{"formula": "Mg2Hg4Se5S", "sg": "P1", "xc": "HSE", "cell volume per atom [Å³ per atom]": 27.8}
{"formula": "tetragonal PdTi2Ge2", "sg": "P4/mbm", "xc": "GGA-PBEsol", "cell volume per atom [Å³ per atom]": 15.4}
{"formula": "orthorhombic ScCuZrSe4", "sg": "Imma", "case": "neutral vacant Se site (Va(Se)) (next to 1 Cu, 1 Sc and 2 Zr), calculated in a cell of 28 atoms", "xc": "r²SCAN", "calculated widest gap in the density of states around E_F [eV]": 0.208, "calculated HOMO-LUMO energy gap ΔE_HL [eV]": 0.000}
{"formula": "(100) tetragonal BaMg2AgZn surface", "sg": "I4mm", "case": "6.8 Å thin film", "xc": "r²SCAN", "remark": "doubtful", "mean density of states in a window of roughly ±0.2 eV centred on E_F [states/eV per atom]": 0.738}
{"formula": "monoclinic Pt5PdTe12", "sg": "C2/m", "xc": "rVV10", "mean density of states in a window of roughly ±0.4 eV centred on E_F [states/eV per atom]": 0.407}
{"formula": "(110) tetragonal Co2NiGa3 surface", "sg": "P4/mmm", "case": "3.9 Å thin film", "xc": "PET-OMat-S (machine-learned potential)", "γ_surf [J/m2]": 1.37}
{"formula": "(100) tetragonal InAl2NP2 surface", "sg": "I-4m2", "case": "7.5 Å thin film", "xc": "HSE", "γ_surf [J/m2]": 0.71}
{"formula": "Ba2MnSi3", "sg": "Fmmm", "xc": "LDA", "net magnetization [Bohr magnetons per atom]": 0.63}
{"formula": "(10-10) trigonal rubidium iron molybdate surface", "sg": "P-3", "case": "14.8 Å thin film", "xc": "GGA-PBEsol", "remark": "not the ground state", "electron affinity (EA) [eV]": 5.24}
{"formula": "monoclinic Cu2Al2STe3", "sg": "C2", "case": "Cl at the S position (Cl(S)), substituted fraction x = 1/4", "xc": "r²SCAN", "a [Å]": 13.19, "lattice constant b [Å]": 5.851, "lattice parameter c [Å]": 5.942, "⟨d_NN⟩ (dopant site, 4-fold coordination) [Å]": 2.740, "atomic volume change ΔΩ/Ω_0 [%]": 2.527}
{"formula": "monoclinic sulfuric anhydride", "sg": "P21/c", "xc": "HSE", "calculated widest gap in the density of states around E_F [eV]": 7.488, "calculated HOMO-LUMO energy gap ΔE_HL [eV]": 7.488}
{"formula": "(110) tetragonal NbMoN surface", "sg": "P4/nmm", "case": "8.7 Å thin film", "xc": "HSE", "workfunction [eV]": 3.86}
{"formula": "Cu3Sn", "sg": "P63/mmc", "xc": "GGA-PBEsol", "mean density of states in a window of roughly ±0.4 eV centred on E_F [states/eV per atom]": 0.262}
{"formula": "(100) orthorhombic Ag2SnSTe2 surface", "sg": "Cmc21", "case": "19.9 Å thin film", "xc": "rev-vdW-DF2", "valence band maximum below the vacuum level [eV]": 4.96}
{"formula": "monoclinic MgCd4S2Se3", "sg": "Cm", "case": "N at the S position (N(S)) (next to 4 Cd), substituted fraction x = 1/6", "xc": "r2SCAN+D4", "substitutional energy [eV]": 4.15}
{"formula": "monoclinic MoW4Al", "sg": "C2/m", "xc": "EAM (force field)", "cell volume per atom [Å³ per atom]": 16.2}
{"formula": "LaIrCoO6", "sg": "P312", "case": "(11-20) surface, 5.0 Å film", "xc": "HSE", "largest single-site spin moment (m_max) [μ_B]": 2.898}
{"formula": "trigonal Nb2W2STe7", "sg": "P3m1", "case": "Sb at the S position (Sb(S)), substituted fraction x = 1/4", "xc": "rVV10", "substitutional energy [eV]": 1.60}
{"formula": "tetragonal titanium orthosilicate", "sg": "I41md", "xc": "MACE-MPA-0 (machine-learned potential)", "enthalpy of formation [eV per atom]": -2.92}
{"formula": "(010) monoclinic Ga2AlNAs2 surface", "sg": "Cm", "case": "7.5 Å thin film", "xc": "HISS", "calculated energy gap [eV]": 2.45}
{"formula": "(010) monoclinic Ag2HgGeS3Te surface", "sg": "Cm", "case": "8.0 Å thin film", "xc": "HSE", "γ_surf [J/m2]": 0.19}
{"formula": "tetragonal Ta3NbV2C6", "sg": "P4mm", "case": "Ti at the vanadium position (Ti(V)) (site 1 of 2), substituted fraction x = 1/8", "xc": "r2SCAN+SOC", "mean density of states in a window of roughly ±0.4 eV centred on E_F [states/eV per atom]": 0.392}
{"formula": "MnPt2Se6", "sg": "C2/m", "xc": "r2SCAN+rVV10", "enthalpy of formation [eV per atom]": -0.51}
{"formula": "cubic Ti3Sn", "sg": "Pm-3m", "xc": "LAK", "mean density of states in a window of roughly ±0.4 eV centred on E_F [states/eV per atom]": 1.283}
{"formula": "4H-lead diiodide", "case": "atomically thin sheet, 1 layer thick", "xc": "LDA", "valence band maximum below the vacuum level [eV]": 6.59}
{"formula": "rhombohedral AgHg3BiO6", "sg": "R-3c", "xc": "SCAN+rVV10", "enthalpy of formation [eV per atom]": -0.49}
{"formula": "(11-20) hexagonal Mg2InN surface", "sg": "P63/mmc", "case": "8.0 Å thin film", "xc": "r²SCAN", "γ_surf [J/m2]": 1.17}
{"formula": "Ag3AuSe2", "sg": "R32", "case": "Cd substituting for Au, 1 in 4", "xc": "r²SCAN", "a [Å]": 7.350, "lattice parameter c [Å]": 8.633, "⟨d_NN⟩ (dopant site, 2-fold coordination) [Å]": 2.600, "atomic volume change ΔΩ/Ω_0 [%]": 0.660}
{"formula": "BaIrPtGa2", "sg": "P4/nmm", "case": "neutral Ga-on-Ir antisite, 30-atom cell", "xc": "r2SCAN+SOC", "mean density of states in a window of roughly ±0.4 eV centred on E_F [states/eV per atom]": 0.474}
{"formula": "orthorhombic Ta2Si3Ge", "sg": "Amm2", "xc": "HSE", "mean density of states in a window of roughly ±0.4 eV centred on E_F [states/eV per atom]": 0.235, "highest Γ-point phonon frequency of the simulation cell [cm-1]": 344.6, "energy of mixing ΔE_mix (reference states: TaGe2 and TaSi2, both in space group I4/mmm) [meV atom⁻¹]": 14.45}
{"formula": "monoclinic Ga2SeTe2", "sg": "Cm", "xc": "LDA", "calculated energy gap [eV]": 0.88, "experiment": "Ga2SeTe2 (defect zincblende, vacancies without long-range order, F-43m): band gap = 1.27 eV (optical transmission and reflectance)"}
{"formula": "triclinic SnGeSi2O8", "sg": "P1", "xc": "LAK", "remark": "doubtful: it includes the strain energy of another functional's geometry", "energy of mixing ΔE_mix (reference states: GeSiO4 and SnSiO4, both in space group Pc) [meV atom⁻¹]": -1.631}